DFT results

crystal, symmetry, system, theory, remark, static relative permittivity, lab value
W₃MoS₈, "P-6m2, No. 187", -3% biaxial strain in the (0001) plane, PBE+D3(BJ), -, 11.9, -
Sc₃InGa₂N₆, "P3m1, No. 156", -1.2% biaxial strain in the (0001) plane, DFT (r2SCAN), -, 39.7, -
Ba₂CaWO₆, "I4/m, No. 87", -, DFT-PBEsol, -, 26.5, -
4H-SiC, P63mc, "+1.5% biaxial strain in the (0001) plane, other dimensions held", DFT-PBE, -, 10.7, "unstrained SiC (4H, P63mc): static permittivity 10 (300 K)"
Sn2ZrS6, P-3m1, on the lattice of Sn2PtS6, PBE+D3(BJ), doubtful, 22.6, -
chalcopyrite BeSiN₂, "I-42d, No. 122", -, DFT-PBE, -, 8.7, -
beta-Zr₂N₂S, -, +2.25% shear strain between [1-100] and [11-20], DFT (LDA), -, 21.8, -
rock-salt AgCl, "Fm-3m, No. 225", "+3% biaxial strain in the (110) plane, other dimensions held", DFT-PBEsol, -, 17.5, unstrained AgCl (Fm-3m): static permittivity 11.15 (295 K)
Au₄NBr, "P-43m, No. 215", -, DFT-PBEsol, doubtful, 9.6, -
Al₃P₂As, "P3m1, No. 156", -1.2% uniaxial strain along [0001], DFT-PBE, -, 10.7, -
Ba₂ZrTiO₆, "Fm-3m, No. 225", -, DFT (r2SCAN), -, 127.0, -
GaAlN₂, "P3m1, No. 156", -, DFT-PBE, -, 9.7, -
YSc₄InN₆, "Cm, No. 8", +2.4% shear strain between [010] and [001], DFT (r2SCAN), -, 52.4, -
w-BN, P63mc, -, DFT (r2SCAN), -, 6.9, "BN (phase not stated): static permittivity 4.2 (ceramic, 298 K)"
MgZnSe₂, "P3m1, No. 156", +0.75% uniaxial strain along [0001], DFT-PBEsol, -, 8.8, -
cubic perovskite KZnF₃, "Pm-3m, No. 221", -0.8% uniaxial strain along [001], DFT (r2SCAN), -, 8.3, unstrained KZnF3 (Pm-3m): static permittivity 8.85
Li₃Bi, "P6₃/mmc, No. 194", -, DFT-PBE, doubtful, 14.8, -
β-HfNCl, -, +2.4% biaxial strain in the (0001) plane, PBE+D3(BJ), -, 11.3, -
cubic La₂O₃, -, +0.8% biaxial strain in the (111) plane, DFT-PBEsol, -, 17.7, "La2O3 (Ia-3): static permittivity 16 (film, 9 nm, MOS capacitance at room temperature)"
rock-salt SrS, -, -, DFT-PBEsol, -, 11.4, static permittivity 9.4
MgCd₂ZnS₄, "P3m1, No. 156", -2.4% uniaxial strain along [11-20], DFT-PBEsol, -, 8.7, -
BaCd2P2, P-3m1, -, DFT-PBE, doubtful, 23.7, -
Ga₄InN₅, "R-3m, No. 166", -, DFT-PBEsol, doubtful, 63.6, -
GeSi₅C₆, "P3m1, No. 156", -, DFT-PBEsol, -, 10.6, -
BaCuSF, "P4/nmm, No. 129", -, DFT-PBEsol, -, 13.7, -
K3ClI2, P-3m1, "+2.4% biaxial strain in the (11-20) plane, other dimensions held", DFT (r2SCAN), -, 5.7, -
ZrSn3C4, P-43m, -, DFT (r2SCAN), -, 15.1, -
Ca₂ScTaO₆, "Pmm2, No. 25", -, DFT-PBE, -, 64.1, -
ScInO3, P63/mmc, -, DFT (LDA), -, 15.8, -
wurtzite AlSb, "P6₃mc, No. 186", +1.5% biaxial strain in the (0001) plane, DFT-PBEsol, doubtful, 13.3, unstrained AlSb (F-43m): static permittivity 11 (300 K)
fluorite-type SrCl2, Fm-3m, +2% biaxial strain in the (001) plane, r2SCAN+D3(BJ)-ATM, -, 7.7, unstrained SrCl2 (Fm-3m): static permittivity 9.19 (298 K)
MgZnO₂, "R3m, No. 160", "+1.6% biaxial strain in the (0001) plane, other dimensions held", DFT-PBE, -, 8.3, -